[hybrid DFT (HSE06)] Rb₃Bi₂I₆Br₃ (P3̄m1): computed lowest direct bandgap = 2.57 eV, computed band gap with SOC = 1.77 eV
[DFT (PBEsol)] Hf₃NiGe₃ (hafnium nickel germanide) (C2/m): formation enthalpy = -0.76 eV atom⁻¹
[r²SCAN+U] CuMg3V16O36 (P1): total magnetic moment per atom = 0.02 μB/atom
[r²SCAN+rVV10] YZrRu₂ intermetallic (P4/mmm): average volume per atom = 18.2 Å^3/atom
[DFT (LDA)] W₃B₂ (tungsten boride) (P4/mbm): computed bandgap energy = 0.00 eV
[DFT (r2SCAN)] Sr5Hg3 (I4/mcm): total magnetic moment per atom = 0.00 μB/atom
[hybrid DFT (HSE06)] Cu₂CdSnSe₂S₂ (C2): computed bandgap energy = 0.86 eV
[PET-MAD corrected by r²SCAN] Ca₂InN (calcium indium nitride) (Cmcm), temperature: 1000: maximum minus minimum axial CTE (300–1000 K, MD with a DFT-corrected MLIP) = 4.8 ×10⁻⁶ K⁻¹
[DFT (r2SCAN)] (110)-oriented ordered Au₂Te₀.₀₆₂₅S₀.₉₃₇₅ surface (P4̄3m) (remark: perhaps lowered by a distortion): γ_surf = 0.49 J m-2
[DFT (r2SCAN)] (114)-oriented AgAl₃As₂Te₂ surface (P4̄m2): r2SCAN E_ads(H₂, molecular) = -0.08 eV
[DFT (r2SCAN)] (21̄1̄2)-oriented BaSiTeO₆ surface (P312): γ_surf = 0.85 J m-2
[r²SCAN+rVV10] LiPmSb2 (P4/nmm): elastic shear modulus = 34 GPa, Young's modulus = 85 GPa
[DFT (r2SCAN)] ordered Zr₀.₅Ti₀.₅N (R3̄m), Heᵢ defect: interstitial helium binding energy = -4.26 eV, effective volume of one added helium atom = 6.9 Å3, change in total magnetization of the cell upon insertion of one He atom = 0.00 Bohr magnetons
[RPBE] Mg₆Pt₅Cu intermetallic (P2/m), (001) face: ΔE_ads of undissociated H₂O at the RPBE level = -0.40 eV
[DFT (r2SCAN)] HfPtGa intermetallic (P6̄2c): computed bandgap energy = 0.00 eV
[DFT (r2SCAN)] CaY2S4 (Pnma): average volume per atom = 23.8 Å^3/atom
[DFT (r2SCAN)] (131̄)-oriented P₂Te₂O₉ surface (Cc): γ_surf = 0.68 J m-2
[DFT (r2SCAN)] Os₂Pt intermetallic (Cmcm): formation enthalpy = 0.13 eV atom⁻¹
[DFT (r2SCAN)] Zr₃PbC (zirconium lead carbide) (Pnma), slab: large (remark: −4.13 eV on another face): E_ads(O) from r2SCAN = -3.751 eV
[the study of adsorption in HSE06+D4 (starting from r²SCAN's structures)] Zr₂ZnGa₂ intermetallic (P4/mbm), (001) face: energy of adsorption of nitrogen from D4-corrected HSE06 = -3.72 eV
[r²SCAN+rVV10] BiS₂ (bismuth sulfide) (C2/m): computed bandgap energy = 1.31 eV; vs experimental value: optical gap = 1.1 eV (at an unstated temperature, by UV-Vis-NIR spectroscopy)
[r²SCAN+rVV10] SrScPt (P4/nmm): average volume per atom = 26.6 Å^3/atom
[DFT (r2SCAN)] ε-Cu3Sb (Pmmn): average volume per atom = 14.6 Å^3/atom
[hybrid DFT (HSE06)] Ba₂CrO₄ (barium chromium oxide) (P2₁/c) (remark: the magnetic order is undecided): site magnetic moment (max.) = 1.49 Bohr magnetons, net magnetization = 0.10 T, lowest energy among non-FM spin configurations, referenced to FM = -20 meV per magnetic atom